Compound; Symmetry; Case; experimental value; Functional; Remark; Result
C12H12Br12; P-1; -; -; HSE06; -; calculated min. direct gap 4.337 eV
C9H9ClO3; P21; pressurized to 1 GPa; -; r2SCAN+D3(BJ); -; calculated min. direct gap 3.345 eV
Cs2Pt4SeS5; Cm; -; -; rVV10; -; calculated min. direct gap 1.238 eV
CS2; P42/mnm; pressurized to 6 GPa; -; evGW0@r2SCAN; -; calculated min. direct gap 4.151 eV
Cl; Cmce; pressurized to 1.5 GPa; -; evGW0@r2SCAN; -; calculated min. direct gap 6.303 eV
Cu2ZnSiS4; Pc; biaxial ε_∥ = -1.5%, (001) plane; unstrained Cu2ZnSiS4 (wurtz-stannite, Pmn21): smallest direct gap = 3.48 eV (single crystal, E parallel to c, extrapolated to 0 K, piezoreflectance); HSE06; -; "calculated min. direct gap 3.182 eV; elastic strain energy 4.077 meV atom⁻¹; average in-plane normal stress (+ tensile, − compressive) -2.784 GPa"
C20H18F2N2O4; P-1; -; -; rev-vdW-DF2; -; calculated min. direct gap 1.243 eV
Al2TeO6; P-31m; biaxial ε_∥ = +1.5%, (11-20) plane; -; HSE03; -; calculated min. direct gap 3.254 eV
InAl3AsSb3; Pmm2; on the lattice of InAl3PSb3; -; HSE06; -; calculated min. direct gap 1.251 eV
BaPtO3; P63/mmc; -; -; HSE06; -; calculated min. direct gap 3.843 eV
Ba3Mg4Zn2Sb6; P31m; uniaxial [11-20] strain of -2.4%, laterally clamped; -; HSE06; -; "calculated min. direct gap 1.271 eV; directionally averaged hole effective mass (harmonic mean) 0.215 mₑ; elastic strain energy 4.654 meV atom⁻¹; tension-positive uniaxial stress -1.982 GPa"
PbSrBiSbO6; F-43m; -; -; WC; -; calculated min. direct gap 1.843 eV
Cu2GeSe3; Cmc21; -; Cu2GeSe3 (Imm2): band gap = 0.8 eV (thermal gap); revTPSS; doubtful: the gap is so narrow that the bands may be crossed or inverted; calculated min. direct gap 0.116 eV
Mg6Zn3HgS2Te8; Cm; +2% biaxial strain in the (100) plane, other dimensions held; -; r²SCAN; -; calculated min. direct gap 1.239 eV
CaGeSeO6; P312; -; -; HSE06; -; calculated min. direct gap 5.231 eV
XeF4; I4/m; +4.5% shear strain between [001] and [110]; -; DD-r2SCANH; -; calculated min. direct gap 8.013 eV
BiSbSeTe2; C2; -; -; B3LYP; -; calculated min. direct gap 1.453 eV
SnBr2; P-3m1; -; SnBr2 (Pnma): band gap = 3.5 eV (single crystal, 300 K, optical absorption); r2SCAN+rVV10; -; calculated min. direct gap 2.240 eV
4H-Ge; -; [0001], [11-20] shear strain component = +3%; -; r²SCAN; -; calculated min. direct gap 0.170 eV
Ti3Si5C8; P3m1; biaxial ε_∥ = +1%, (11-20) plane; -; TASK; -; calculated min. direct gap 1.200 eV
C28H32HgO9; C2; -; -; HSE06+D3; -; calculated min. direct gap 3.173 eV
K3AlF6; I4/m; -; -; evGW@r2SCAN; -; calculated min. direct gap 11.97 eV
Zn2CdPb4STe6; Cm; -; -; SOGGA11-X; -; calculated min. direct gap 2.828 eV
Ba4Al6O12Te; I-43m; using the Sr4Al6O12Te cell parameters; -; PBEsol0; -; calculated min. direct gap 4.543 eV